We ran DFT-LDA on ordered Sc0.6Ga0.2Al0.2N (No. 107) and found that its calculated direct band gap is 0.151 eV.
When LaSr2SbO6 (No. 12) is calculated with r²SCAN, the hole effective mass m_h* harmonically averaged over directions is 1.789 mₑ.
We ran r²SCAN on ordered NaGaS0.5Se1.5 (No. 5) and found that its electron effective mass m* is 0.26 mₑ.
We ran GGA-PBEsol on ordered Mg0.5Hg0.5S (No. 122) and found that its formation energy is -0.81 eV atom⁻¹.
We ran r²SCAN on indium(III) antimonide-I (-1.2% axial strain in the [001] direction) and found that its calculated band gap E_g is 0.00 eV. In experiments on unstrained InSb (ZnS type, F-43m), the band gap is 0.17 eV (298 K).
We ran r²SCAN on magnesium chromate (No. 63) and found that its mass per unit volume is 3.221 g/cm3, its ⟨d_NN⟩ is 1.707 Å, its cell length a is 5.485 Å, its lattice constant b is 8.315 Å, its unit-cell edge length c is 6.344 Å and its mean distance between the chromium site and the 4 closest atoms is 1.642 Å. Measurements on MgCrO4 (Cmcm) find a = 5.497, b = 8.368, c = 6.147 Å (diffraction, on the paper's own axes).
We ran r²SCAN on Ac2SeSBr2 (No. 115) and found that its electron effective mass m* is 0.59 mₑ.
We ran HSE on ordered Zn2Sn0.75Ge0.25O4 (No. 8) and found that its formation energy is -1.48 eV atom⁻¹.
When In2Ba3O6 (No. 139) (+2% strain along [110], no Poisson relaxation) is calculated with GGA-PBEsol, the E_strain is 3.881 meV/atom and the axial stress under uniaxial loading (tensile positive) is 3.576 GPa.
We ran r²SCAN on ordered Rb0.8K0.2H (No. 166) (biaxially strained by -2% in the (0001) plane) and found that its lattice strain Δd/d_0 of the (0001) planes is 1.259 %.
When ordered Mg0.5Cd0.5Se0.25S0.75 (No. 1) is calculated with GGA-PBEsol, the one-third of the trace of the high-frequency dielectric tensor is 5.653 and the orientationally averaged refractive index in the long-wavelength limit is 2.378.
We ran r²SCAN on wulfenite (lead(II) molybdate) and found that its V/N is 15.0 Å3/atom. Experiment gives it a volume of 14.90 Å³/atom (diffraction).
We ran GGA-PBEsol on Zr4Zn3In (P4/mmm) and found that its density of states within about 0.2 eV of the Fermi energy is 0.730 states/eV per atom, its Hill shear modulus is 44.78 GPa, its Young's modulus E in the Hill approximation is 118.3 GPa, its c11 is 165.4 GPa, its c12 is 61.58 GPa and its c13 is 98.61 GPa.
When Mg3In (P63/mmc) is calculated with r²SCAN, the phonon-limited basal-plane resistivity at room temperature is 9.797 μΩ·cm, the phonon-limited electrical resistivity ρ_c at room temperature is 9.576 μΩ·cm, the electron-phonon coupling parameter is 0.458 and the mean free path of electrons at room temperature is 11.67 nm.
When mercuric telluride (No. 21) is calculated with mBEEF, the density of states within about 0.4 eV of the Fermi energy is 0.083 states/eV per atom.
We ran r2SCAN+D4 on CdRb2F2Cl2 (No. 139) (at 6 GPa) (remark: without LO-TO splitting) and found that its highest optical phonon frequency at Γ is 433 cm^-1.
When Sn2AgAuBa (No. 22) is calculated with HSE, the V/N is 26.8 Å3/atom.
We ran HSE12s on CuSrSi (No. 129) and found that its V/N is 22.1 Å3/atom.
We ran r²SCAN on Hf2YN3 (No. 164) (+2% strain along [0001], no Poisson relaxation) (remark: without LO-TO splitting) and found that its highest optical phonon frequency at Γ is 510 cm^-1.
We ran N12 on L10 PdCu (P4/mmm) (remark: without LO-TO splitting) and found that its highest optical phonon frequency at Γ is 215 cm^-1.
When BaFeO3 (Pm-3m) (-2.25% biaxial strain in the (001) plane, other dimensions held) is calculated with PET-OMat-S (machine-learned potential), the minimum optical phonon frequency ω_min at the Γ point (imaginary modes negative) is 179.4 cm^-1.
When CuMg3O4 (No. 221) is calculated with GGA-PBEsol, the calculated band gap E_g is 0.00 eV.
We ran HSE on ZnCu2SiSSe3 (No. 8) (biaxially strained by +1.6% in the (001) plane) and found that its calculated band gap E_g is 1.67 eV.
When ZnRuLaB2 (No. 119) is calculated with mBEEF, the V/N is 14.8 Å3/atom.
When PdFe4Hf (No. 216) (applied [110]–[001] shear of +2.25%) is calculated with r²SCAN, the minimum optical phonon frequency ω_min at the Γ point (imaginary modes negative) is 116.4 cm^-1.
We ran r²SCAN on YCaLiF6 (No. 143) and found that its static k value is 11.5.
We ran GGA-PBEsol on ordered Mg0.25Cd0.25Zn0.5Te (No. 121) and found that its calculated direct band gap is 1.236 eV.
When ZnIr2Hf (No. 123) is calculated with r2SCAN+SOC, the calculated band gap E_g is 0.00 eV.
When InYS2 (No. 166) is calculated with optB88-vdW, the c13 is 29.50 GPa, the c33 is 87.09 GPa, the c44 is 24.06 GPa, the VRH Poisson's ratio is 0.265, the longitudinal wave velocity of the polycrystalline aggregate is 4.375 km/s and the transverse elastic wave velocity in the polycrystal is 2.473 km/s.
We ran DFT-LDA on orthorhombic AgCNS and found that its formation energy is 0.21 eV atom⁻¹. When AgCNS (C2/c) is measured, the formation enthalpy is 88 kJ/mol (298 K).
When Al2TeSe4 (No. 87) is calculated with PET-OMAD-S (machine-learned potential), the θ_D^el is 241.4 K.
When VSTe (No. 187) is calculated with rVV10, the formation energy is -0.54 eV atom⁻¹.